First-principles data

Ta5W4Co (space group P4/mmm) | PBEsol+DMFT | maximum PM-phase persistent d-shell moment 0.393 Bohr magnetons | instantaneous d-shell moment (maximum over sites) 1.525 Bohr magnetons | quasiparticle mass renormalisation 1.134
HfMnCoPt (space group Pmmm), +1% biaxial strain in the (001) plane | PBEsol | volume 14.4 Å³/atom
AgPt2Fe (space group #123) | N12 | orbital moment m_orb of the most strongly magnetic element 0.058 Bohr magnetons
Sn5RuU (space group #123) | PBEsol | volumetric mass density 9.842 g/cm³ | avg. NN distance rNN 2.873 angstrom | a 4.561 angstrom | c 7.565 angstrom | average distance from the Sn site to the atoms in its nearest-neighbour shell 3.138 angstrom
Al3GaN3As (space group #156) | PBEsol | theoretical band gap 0.00 eV
Al3ReZr3Si2 (space group #189), uniaxial strain ε = +2% along [0001] | vdW-DF3-opt2 | theoretical band gap 0.00 eV
AgTa3 (space group #65), under 8 GPa | sX-LDA | electronic DOS in a window of about ±0.2 eV centered on the Fermi energy 0.605 states/eV per atom | average Fermi velocity 5.200 10⁵ m/s
CaBaGeS4 (space group #11), uniaxial strain ε = -3% along [100] | PET-OMat-S (machine-learned potential) | volume 25.9 Å³/atom
Mg5SSeTe3 (space group #160), uniaxial strain ε = -2.4% along [1-100] | r2SCAN | hole conductivity effective mass (directional harmonic mean) 0.538 m0 | elastic strain energy 2.365 meV atom⁻¹ | σ_uniaxial (tensile > 0) -1.024 GPa
C4H8Cl2N8Zn (space group #14) | PET-OMat-S+D3(BJ) (machine-learned potential) | volume 11.8 Å³/atom [measured: volume 12.12 Å³/atom (293 K, diffraction)]
Al2Co (space group #70) | MACE-MPA-0 (machine-learned potential) | formation energy per atom -0.44 eV per atom
Li2Na2Rb3CsTe4 (space group #42) | r2SCAN | volume 36.1 Å³/atom